Simulation summary

Q: What does r2SCAN+U give for Ni9Al17O34 in C2/m?
A: The volume per atom is 10 Å³/atom.

Task: estimate the r2SCAN result for CuCaLiGeSe4 in I-4.
Answer: volume per atom 23 Å³/atom

Q: What does r2SCAN+rVV10 give for Gd2SnO5 in Cm?
A: The volume per atom is 14 Å³/atom.

Task: estimate the r2SCAN result for YMgCo4 intermetallic in F-43m.
Answer: volume per atom 14 Å³/atom

Q: What does r2SCAN give for zirconium titanium nitride (ZrTi2N4) in Cmcm?
A: The volume per atom is 10 Å³/atom.

Q: What does r2SCAN+rVV10 give for GaGeF7 in Pnna?
A: The volume per atom is 13 Å³/atom.

Task: estimate the r2SCAN+rVV10 result for NiCuAuSe in Pm.
Answer: volume per atom 15 Å³/atom

Task: estimate the r2SCAN result for CaMgMnN2 in P3m1.
Answer: volume per atom 13 Å³/atom

Q: What does r2SCAN give for calcium iron vanadium oxide (Ca4Fe5VO14) in Pma2?
A: The volume per atom is 14 Å³/atom.

Q: What does r2SCAN give for willemite-II silicon nitride in I-43d?
A: The volume per atom is 10 Å³/atom.
Experimentally, Si3N4 (P63/m) has a volume of 10.39 Å³/atom (150 K, diffraction).

Q: What does r2SCAN+rVV10 give for cobalt monocarbide in P-3m1?
A: The volume per atom is 10 Å³/atom.

Q: What does r2SCAN give for rhodium titanium nitride (RhTi4N3) in R-3m?
A: The volume per atom is 11 Å³/atom.

Q: What does r2SCAN give for indium hafnium oxide (In2HfO5) in Pnma?
A: The volume per atom is 13 Å³/atom.

Q: What does r2SCAN give for indium zirconium tantalum nitride (InZrTaN4) in P41?
A: The volume per atom is 13 Å³/atom.

Q: What does r2SCAN give for copper chromium vanadium sulfide (CuCr4VS8) in F-43m?
A: The volume per atom is 18 Å³/atom.

Task: estimate the r2SCAN+rVV10 result for TlCd3O5H4F3 in P1.
Answer: volume per atom 11 Å³/atom

Task: estimate the r2SCANh result for potassium nickel oxide (KNiO2) in C2/m.
Answer: volume per atom 17 Å³/atom

Task: estimate the r2SCAN result for Cu4I3Br in I-42m.
Answer: volume per atom 26 Å³/atom

Q: What does r2SCAN give for Co2Rh intermetallic in P63/mmc?
A: The volume per atom is 12 Å³/atom.

Q: What does r2SCAN+U give for copper nickel oxide (Cu3NiO4) in P4/mmm?
A: The volume per atom is 10 Å³/atom.

Task: estimate the r2SCAN result for CaZnSn2 intermetallic in Cmc21.
Answer: volume per atom 27 Å³/atom

Q: What does r2SCAN give for YTiN in Cmm2?
A: The volume per atom is 16 Å³/atom.

Task: estimate the r2SCAN+rVV10 result for V3Tc3MnRu in P4mm.
Answer: volume per atom 14 Å³/atom

Q: What does r2SCAN give for InTa3N6 in C2/m?
A: The volume per atom is 14 Å³/atom.

Q: What does r2SCAN+rVV10 give for BiAl3Te3 in R-3m?
A: The volume per atom is 32 Å³/atom.

Task: estimate the r2SCAN result for Mn3ScLiSi8B48 in Pm.
Answer: volume per atom 9 Å³/atom

Q: What does r2SCAN+rVV10 give for platinum scandium indium telluride (Pt2ScInTe5) in I4/mcm?
A: The volume per atom is 26 Å³/atom.

Task: estimate the r2SCAN+rVV10 result for MgGe2Bi2 in P3m1.
Answer: volume per atom 28 Å³/atom

Task: estimate the r2SCAN+rVV10 result for scandium silver antimonide (ScAg3Sb2) in P4mm.
Answer: volume per atom 21 Å³/atom

Task: estimate the r2SCAN+U result for aluminum molybdenum oxide (AlMo3O6) in R-3.
Answer: volume per atom 11 Å³/atom

Task: estimate the r2SCAN+rVV10 result for SnMo3SiN5 in P-3.
Answer: volume per atom 13 Å³/atom

Task: estimate the r2SCAN+rVV10 result for GeTeS in I4/mmm.
Answer: volume per atom 27 Å³/atom